- ZrO2 (zirconia) [C2/m]: SevenNet-l3i5 (machine-learned potential) ΔHf -3.3 eV atom⁻¹ [experimental value: ZrO2 (phase not stated): formation enthalpy = -3.78 eV/atom (298 K)]
- Sn (tin) [Imma]: PBEsol lattice parameter a 5.663 Å, b-axis length 5.949 Å, cell length c 3.169 Å, density 7.386 g/cm^3, nearest-neighbor distance averaged over all atoms 3.011 Å, shortest Sn nearest-neighbour distance 3.011 Å [experimental value: Sn (phase not stated): density = 7.3 g/cm³ (293 K, higher of two allotrope values)]
- CrPCl [P3m1]: LDA maximum atom-resolved spin moment 2.481 μ_B
- GaHg [P213], +1% [001] uniaxial strain: PET-OMAD-S (machine-learned potential) elastic strain energy -4.962 meV atom⁻¹, uniaxial normal stress (compression negative) -1.142 GPa
- TaVO5 [P21/m]: SCAN directional harmonic mean hole mass ⟨1/mh*⟩⁻¹ 2.550 m_0
- ε-Ag3Sn, -0.8% equibiaxial strain in (001): PET-OMAD-S (machine-learned potential) elastic strain energy 0.818 meV atom⁻¹, average in-plane stress (σxx + σyy)/2 (tensile > 0) -0.905 GPa
- As2S2Te [I41md]: MACE-MPA-0 (machine-learned potential) lowest optical-branch frequency at the BZ center (negative for an imaginary mode) -144.4 cm^-1
- Cd4HgZnSe6 [Cm], pressure: 4 GPa: PBE lattice parameter a 18.50 Å, b-axis length 4.221 Å, cell length c 8.471 Å, density 6.137 g/cm^3, nearest-neighbor distance averaged over all atoms 2.558 Å, ⟨d⟩ from the Se site to its 4 NNs 2.595 Å
- ordered In0.5Ga1.5NAs [Pm], pressure: 12 GPa: MS2 D(E) averaged from about 0.2 eV below to about 0.2 eV above EF 0.100 states/eV per atom
- HfWTi2Si4 [Pm], +0.8% uniaxial strain along [100]: PBEsol longest Si bond length in the first coordination shell 2.825 Å, strain averaged over the two transverse directions -0.226 %
- AuO2 (gold dioxide) [Fmmm], initial space group Fmmm, variant 1: r2SCAN+rVV10 lattice parameter a 3.030 Å, density 8.110 g/cm^3, nearest-neighbor distance averaged over all atoms 1.958 Å, d_min(Au–any atom) 1.958 Å
- scrutinyite-type tin dioxide: HSE06 calculated band gap 3.0 eV [experimental value: SnO2 (Pbcn): band gap = 3.74 eV (film, optical transmission)]
- BiTaSe4 [P-6m2], -1.5% equibiaxial strain in (0001): WC D(E) averaged from about 0.2 eV below to about 0.2 eV above EF 0.742 states/eV per atom
- ordered Sc0.75Ga0.25N [Pmmm]: r2SCAN Voigt–Reuss–Hill shear modulus 145.4 GPa, VRH Young's modulus 355.9 GPa, Poisson's ratio (Voigt–Reuss–Hill average) 0.224, longitudinal sound velocity vl (polycrystalline) 9.089 km/s, polycrystalline shear wave velocity 5.421 km/s
- ordered Hf0.25Zr0.25Ti0.5Si2 [Cm]: PBE lattice parameter a 7.234 Å, b-axis length 7.245 Å, cell length c 7.317 Å, density 5.274 g/cm^3, nearest-neighbor distance averaged over all atoms 2.538 Å, lattice angle β of the conventional cell 104.3 °
- AlB3N4 [Pmm2]: revPBE+D3(BJ) calculated lowest direct bandgap 2.922 eV